- barium titanium sulfide [P6_3mc]: HSEsol calculated band gap 0.6 eV; vs experiment: BaTiS3 (quasi-1D hexagonal, P63cm): band gap 0.35 eV (polarised infrared transmission)
- Cs3InSn4 [Cmcm]: HSE06 calculated band gap 1.1 eV
- InSn2GeTe [P-3m1]: HSE06 calculated band gap 0.0 eV
- Li8Hg3S6 [C2]: r2SCAN calculated band gap 2.4 eV
- Na2Cu8Se5 [I4/mmm]: HSE06 calculated band gap 0.3 eV
- potassium hexafluoroarsenate [Fm-3m]: HSE06 calculated band gap 8.4 eV
- KC2N3 [R3]: HSE06 calculated band gap 3.6 eV
- NaFe2F5 [P21/m]: PBE calculated band gap 0.5 eV
- CaCu2S2 [I4_1/amd]: HSE06 calculated band gap 2.8 eV
- TlAgP2Se6 [P-31c]: HSE06 calculated band gap 0.6 eV
- BaWIr5B2 [P4/mmm]: PBE calculated band gap 0.0 eV
- K3As7 [R3], start: r²SCAN: GW (G₀W₀@r²SCAN) calculated band gap 2.7 eV
- Sr2CoMoO6 [R-3]: r²SCAN+rVV10 calculated band gap 0.5 eV
- tetragonal indium monotelluride [I4/mcm]: HSE06 calculated band gap 0.3 eV; vs experiment: band gap 0.22 eV (polycrystal, optical absorption)
- Li2SiO3 [C2/c]: HSE06 calculated band gap 7.4 eV
- tetragonal magnesium orthotitanate, start: r²SCAN: GW (G₀W₀@r²SCAN) calculated band gap 6.1 eV
- Li2CrCl2F2 [Fdd2]: r²SCAN+U calculated band gap 2.9 eV
- Nd8Pt9Sb7 [F-43m]: r2SCAN (remark: 4f levels left out) calculated band gap 0.0 eV
- RbCa2BrF4 [P4mm]: DD-r²SCANH with spin-orbit coupling calculated band gap 8.3 eV
- Gd5Pt2In4 [Pbam]: r2SCAN calculated band gap 0.0 eV
- Ti4TaSi3 [I4/mcm]: r2SCAN calculated band gap 0.0 eV
- behierite (tantalum borate): HSE06 calculated band gap 5.2 eV
- Rb2MgCdH6 [Fm-3m]: HSE06 calculated band gap 1.4 eV
- NaLiFe2S4 [P2_1]: r2SCAN calculated band gap 1.3 eV
- UAuSi [P-6m2]: r2SCAN calculated band gap 0.0 eV
- KFeF4 [Pmm2]: HSE06 calculated band gap 3.1 eV
- KLaP2S6 [P21]: r2SCAN calculated band gap 3.0 eV
- palmierite-type barium orthovanadate: r²SCANh calculated band gap 5.2 eV; vs experiment: optical gap 3.57 eV (powder, diffuse reflectance edge)
- TlI [F-43m]: HSE06 calculated band gap 3.2 eV; vs experiment: TlI (Cmcm): band gap 2.8 eV
- Cs3CoCl5 [I4/mcm]: r²SCAN+U+rVV10 calculated band gap 3.6 eV
- sodium tungstate [I-42d]: HSE06 calculated band gap 6.1 eV
- rock salt thulium arsenide: PBE (remark: 4f levels left out) calculated band gap 0.0 eV